First-principles data

crystal; space group; system; experimental value; method; remark; result
rhombohedral BAlAsSb(11-20) surface; R3m, rhombohedral; 7.7 Å film; -; RPBE; -; electron affinity 4.27 eV
YSc5N6; C2/m; -; -; PET-OMAD-S (machine-learned potential); -; incompressibility 193 GPa
ScAlN2; P4/mmm; -; -; PW91; -; ΔE_mix vs. Fm-3m ScN and Fm-3m AlN 180.0 meV/atom
monoclinic bismuth trisulfide; C2/m, monoclinic; -; Bi2S3 (Pnma): formation enthalpy = -34.2 kcal/mol (298 K); r²SCAN+D3(BJ); -; ΔEf -0.42 eV per atom
rock-salt NaCl; Fm-3m; neutral Cl vacancy, 54-atom cell, Cl-rich; -; PBEsol; -; formation enthalpy 4.44 eV
rhombohedral ordered InAl₀.₅Ga₀.₅O₃; R3, rhombohedral; -; -; MACE-MPA-0 (machine-learned potential); -; "G_VRH 79.49 GPa; isotropic Young's modulus in the Voigt–Reuss–Hill (VRH) scheme 207.8 GPa; highest zone-center phonon frequency of the computed cell 628.8 cm-1; ΔE_mix vs. R32 InGaO₃ and R32 InAlO₃ -1.654 meV/atom; polycrystalline Poisson's ratio ν (Hill average) 0.307; polycrystalline longitudinal elastic wave velocity vl 6.752 km s⁻¹"
hexagonal Mg₂PCl(11-20) surface; P-6m2, hexagonal; 6.7 Å film; -; r2SCAN; -; "mean nearest-neighbor separation 2.531 Å; slab thickness between the outermost nuclei 4.748 Å; shortest interatomic distance 2.439 Å"
C11b tungsten silicide; -; under -3.6% of biaxial strain in the (001) plane; -; PBE; -; near-Fermi-level density of states (DOS, window half-width ≈ 0.4 eV) 0.156 states/eV per atom
In2AsSb; P3m1; (11-20) surface, 6.8 Å film; InAs0.50Sb0.50 (alloy, zinc blende, F-43m): band gap = 0.11 eV (film, 5 K, magneto-infrared transmission); HSEsol; -; theoretical band gap 1.29 eV
trigonal Sr₃Si₆N₂O₁₂; P-3, trigonal; -; -; MACE-MPA-0+D3(BJ) (machine-learned potential); -; "elastic tensor component C44 36.83 GPa; highest zone-center phonon frequency of the computed cell 1034 cm-1; polycrystalline Poisson's ratio ν (Hill average) 0.269; polycrystalline longitudinal elastic wave velocity vl 5.889 km s⁻¹; transverse elastic wave velocity in the polycrystal 3.312 km s⁻¹; Debye temperature from elastic wave velocities 468.4 K"
tetragonal BaCu₂Se₂; I4/mmm, tetragonal; P_Se defect, 1 in 10; -; r2SCAN; -; "a-axis lattice constant 4.051 Å; unit-cell parameter c 13.05 Å; ⟨dNN⟩ (dopant site, 4-fold coordination) 2.298 Å; volume change per atom -0.499 %"
rhombohedral TiHfCN; R3m, rhombohedral; -; -; r2SCAN; -; "near-Fermi-level density of states (DOS, window half-width ≈ 0.2 eV) 0.294 states/eV per atom; Fermi-surface average of vF 6.701 10⁵ m/s"
rhombohedral InGa₆As₂Sb₅; R3m, rhombohedral; Asᵢ (q = 0) defect, 42-atom cell; -; r2SCAN; -; largest atomic shift in the host crystal 1.537 Å
M'-YTaO4; P2/c; -; optical gap = 5.1 eV (at an unstated temperature, from absorption and luminescence, on a powder); HSE06@PBE; -; "theoretical largest gap near EF 5.936 eV; theoretical electronic gap between occupied and empty levels 5.936 eV"
orthorhombic CrCS; Pmn2₁, orthorhombic; V_Cr (q = 0) defect, 24-atom cell, from the pure elements; -; MACE-MPA-0 (machine-learned potential); doubtful: it relaxed to a cell whose proportions differ from the given one's by over 8%; formation enthalpy 2.51 eV
TiO2(B); C2/m; (100) surface, 5.8 Å film; TiO2 (phase not stated): electron affinity = 3.9 eV; PBEsol; -; electron affinity 4.62 eV
tetragonal Na₂HgO₂; I4/mmm, tetragonal; -; volume = 15.58 Å³/atom (diffraction); MACE-MPA-0 (machine-learned potential); -; atomic volume 16.4 Å3/atom
β-tin-type indium monoantimonide(100) surface; -; 14.5 Å film; -; LDA; -; surface energy γ 0.59 J/m2
rhombohedral HgGaAlO₄; R3m, rhombohedral; -; -; LDA; -; theoretical direct band gap 0.574 eV
monoclinic ordered Na₁.₅Li₀.₅CO₃; Cm, monoclinic; -; -; PBEsol; -; highest zone-center phonon frequency of the computed cell 1473 cm-1
Pd₃In; -; (100) slab, about 8 Å thick ({110} on the underlying tetragonal axes); -; PBE; -; work function 4.46 eV
Nb2MoCo9; R3m; -; -; SevenNet-l3i5 (machine-learned potential); -; "elastic tensor component C44 52.47 GPa; highest zone-center phonon frequency of the computed cell 285.7 cm-1"
tetragonal BaZnPF; P4/nmm, tetragonal; Liᵢ (q = 0) defect, 32-atom cell, from the pure elements; -; PBEsol; doubtful: it includes the strain energy of another functional's geometry; formation enthalpy -0.09 eV
monoclinic AuAg₃(001) surface; C2/m, monoclinic; 9.8 Å film; -; EAM (force field); -; surface energy γ 1.16 J/m2
rhombohedral calcium subnitride(11-20) surface; R-3m, rhombohedral; 3.6 Å film; -; PBEsol; -; surface energy γ 0.67 J/m2
orthorhombic platinum monosilicide(001) surface; Pnma, orthorhombic; 8.9 Å film; -; rev-vdW-DF2; doubtful: it includes the strain energy of another functional's geometry; surface energy γ 1.80 J/m2
HgGeBr₆; -; two-dimensional (2D) nanosheet; -; PBEsol; -; "mean nearest-neighbor separation 2.533 Å; separation of the outermost nuclei along the surface normal 2.966 Å; a-axis lattice constant 6.738 Å; mean Br NN distance 2.495 Å"
WZ indium monophosphide(10-10) surface; -; 10.8 Å film; InP (phase not stated): ionisation energy = 5.69 eV (photothreshold); HSE06; -; VBM depth below vacuum 5.53 eV
trigonal ordered Mg₀.₂₅Hg₀.₂₅Zn₀.₅O(11-20) surface; P3m1, trigonal; 8.4 Å film; -; PBE; -; VBM depth below vacuum 5.66 eV
beta-Ge3N4; P63/m; (0001) surface, 4.7 Å film; -; PBE; -; surface energy γ 2.00 J/m2
rhombohedral PtTe; R-3m, rhombohedral; two-dimensional (2D) nanosheet, 3 layers; -; LDA; -; work function 4.77 eV
Mg3F2Br4; I4/mmm; -; -; WC; doubtful: it includes the strain energy of another functional's geometry; ΔEf -2.12 eV per atom